Calculated properties

Crystal; Symmetry; System; Functional; Remark; V/N [A^3/atom]; experimental value
Rb2O; R-3m; -; SevenNet-0 (machine-learned potential); -; 33.5; Rb2O (Fm-3m): volume = 25.52 Å³/atom (diffraction)
Pb3SrTa2S9; P-3m1; -; hybrid DFT (HSE06); -; 27.4; -
Hf2VSe4Te2; C2/m; at 6 GPa; r2SCAN+D3(BJ); -; 22.4; -
Ge3Si4C3; R3m; at 4.5 GPa; DFT-PBEsol; -; 14.2; -
ReRu4Co3; Cmm2; at 1.5 GPa; CHGNet 0.3.0 (machine-learned potential); -; 12.9; -
In2CrO6; I-42m; -; MACE-MPA-0 (machine-learned potential); -; 12.9; -
PdPt2Sb2; R-3m; -; SG4; -; 19.4; -
HfTi4C4P; I4/mmm; -; MACE-MPA-0 (machine-learned potential); -; 11.9; -
NbSbO5; P4/nmm; -; PET-MAD-S 1.6 (machine-learned potential); -; 14.2; -
Fe6Si3N2; R-3m; at 6 GPa; DFT-PBEsol; -; 11.1; -
RuMoN2; R-3m; -; DFT-PBEsol; -; 9.6; -
Sr2InBi5; I4/mmm; started as Fmmm; hybrid DFT (HSE06); -; 31.5; -
GaSe; Fm-3m; -; DFT (LDA); -; 19.6; GaSe (P63/mmc): volume = 24.24 Å³/atom (diffraction)
CuBS2; I-42d; +1.6% biaxial strain in the (100) plane; hybrid DFT (HSE06); -; 14.4; -
Ni2Co3Cu3Al2; Pm; -; DFT-PBEsol; -; 11.4; -
InGaAl2BP5; Cm; -; DFT (r2SCAN); -; 19.4; -
Pt7Ni5; Pmm2; -2% biaxial strain in the (010) plane; MEAM (force field); -; 13.3; -
D022 VAl3; -; +1% biaxial strain in the (110) plane; DFT (LDA); -; 14.3; -
LaTiSbO6; P312; -; SevenNet-l3i5 (machine-learned potential); -; 13.9; -
WV2S2Se4; P3m1; -; r2SCAN+D3(BJ); -; 20.0; -
Ni6Ga2In; C2/m; -; DFT-PBEsol; -; 12.1; -
SrRh4P3; P4/mmm; -; MACE-MPA-0 (machine-learned potential); -; 17.0; -
cubic TiS2; Fd-3m; +1% biaxial strain in the (110) plane; DFT (LDA); -; 18.2; unstrained TiS2 (C2/m): volume = 39.12 Å³/atom (diffraction)
NiPd2Fe; P4/mmm; +1% biaxial strain in the (001) plane; DFT-PBEsol; -; 13.0; -
MnCo; Pm-3m; +4.5% uniaxial strain along [001]; DFT (LDA); -; 10.9; -
In2PbZrO6; R3; -; DFT-PBEsol; -; 13.7; -
Sr2PtCoSi2; P-4m2; +1.6% biaxial strain in the (001) plane; MACE-MPA-0 (machine-learned potential); doubtful: it relaxed to a cell whose proportions differ from the given one's by over 8%; 23.5; -
Au2CuAgIn4Te8; Amm2; +2% biaxial strain in the (001) plane; DFT-PBEsol; -; 32.1; -
PtInPb; P4/nmm; -; hybrid DFT (HSE06); -; 23.7; -
ZnAg7; Fm-3m; -; DFT-PBEsol; -; 16.3; -
Ti3HfCN3; P4/mmm; +3% uniaxial strain along [110]; GFN1-xTB (tight binding); -; 9.9; -
Ti2Ag5; R-3m; at 6 GPa; EAM (force field); -; 16.5; -